Calculated properties

crystal & space group & system & theory & result & measured \\
\hline
Ga$_{2}$S$_{3}$ & I4$_{1}$md & - & r2SCAN & mean atomic volume 24.4 A^3/atom & Ga2S3 (Cc): volume = 21.34 Å³/atom (294 K, diffraction) \\
ordered KCuSe$_{0.5}$Te$_{0.5}$ & P$\bar{6}$m2 & - & r2SCAN & mean atomic volume 26.5 A^3/atom & - \\
ordered Ga$_{0.5}$Al$_{0.5}$BN$_{2}$ & Amm2 & biaxially strained by -2.25% in the (001) plane & PBEsol & strain energy per atom 13.55 meV atom⁻¹; direction-averaged in-plane stress σ$_{ip}$ (positive for tension) -11.76 GPa & - \\
ZrSnPt$_{6}$ & Fm$\bar{3}$m & - & PBEsol & electronic DOS in a window of about ±0.4 eV centered on the Fermi energy 0.279 states/eV per atom; G$_{H}$ 89.76 GPa; VRH-averaged elastic modulus E 239.5 GPa; maximum zone-centre vibrational frequency of the computational cell 183.2 cm⁻¹; energy relative to the composition-weighted average of ZrPt$_{3}$ and SnPt$_{3}$ in their Pm$\bar{3}$m forms 31.49 meV atom⁻¹; polycrystalline Poisson's ratio ν (Hill average) 0.334 & - \\